DFT results

DFT (LDA) run on Ge3C [P3m1] (remark: without LO-TO splitting) finished: highest Γ-point phonon frequency = 627 cm^-1
DFT-PBE run on MgBe3O4 [I-42m, tetragonal] (remark: without LO-TO splitting) finished: highest Γ-point phonon frequency = 784 cm^-1
DFT-r2SCAN run on rutile SnO2 [P42/mnm, tetragonal] (remark: without LO-TO splitting) finished: highest Γ-point phonon frequency = 763 cm^-1 [observed: highest zone-centre phonon 773 cm⁻¹ (rutile (cassiterite), Raman)]
DFT-PBEsol run on AlScLa2O6 [I4/m, tetragonal] (remark: without LO-TO splitting) finished: highest Γ-point phonon frequency = 737 cm^-1
PET-OMat-S+D3(BJ) (machine-learned potential) run on BiSb3S2Te4 [R3m, rhombohedral] (remark: without LO-TO splitting) finished: highest Γ-point phonon frequency = 216 cm^-1
rev-vdW-DF2 run on ZrSeTe [P63mc] (remark: without LO-TO splitting) finished: highest Γ-point phonon frequency = 239 cm^-1
DFT-PBE run on CuAgTi2 [P4mm, tetragonal] (remark: without LO-TO splitting) finished: highest Γ-point phonon frequency = 291 cm^-1
DFT-PBEsol run on CoMnRuSi [F-43m, cubic] (remark: without LO-TO splitting) finished: highest Γ-point phonon frequency = 308 cm^-1
PET-OMat-S (machine-learned potential) run on LaCu2In [Fm-3m], -1.5% uniaxial strain along [111] (remark: without LO-TO splitting) finished: highest Γ-point phonon frequency = 146 cm^-1
PET-OMAD-S (machine-learned potential) run on ordered InP0.6As0.2Sb0.2 [R3m, rhombohedral] (remark: without LO-TO splitting) finished: highest Γ-point phonon frequency = 319 cm^-1
PET-MAD-S 1.6 (machine-learned potential) run on NaCs2F3 [P-3m1, trigonal] (remark: without LO-TO splitting) finished: highest Γ-point phonon frequency = 288 cm^-1
MEAM (force field) run on AlN [Fm-3m, cubic], -3% isotropic strain within the (001) plane (remark: without LO-TO splitting) finished: highest Γ-point phonon frequency = 617 cm^-1 [observed: AlN (F-43m): highest zone-centre phonon 646 cm⁻¹ (film, infrared spectroscopic ellipsometry)]
GFN1-xTB (tight binding) run on cubic TiC (remark: without LO-TO splitting) finished: highest Γ-point phonon frequency = 381 cm^-1
DFT (LDA) run on CaPbSe2 [R-3m] (remark: without LO-TO splitting) finished: highest Γ-point phonon frequency = 207 cm^-1
PET-MAD-S 1.6 (machine-learned potential) run on rock-salt ScN, +2.4% isotropic strain within the (001) plane (remark: without LO-TO splitting) finished: highest Γ-point phonon frequency = 396 cm^-1 [observed: ScN (Fm-3m): highest zone-centre phonon 340.7 cm⁻¹ (film, spectroscopic ellipsometry)]
SevenNet-l3i5 (machine-learned potential) run on AlGaInSb3 [P3m1, trigonal] (remark: without LO-TO splitting) finished: highest Γ-point phonon frequency = 261 cm^-1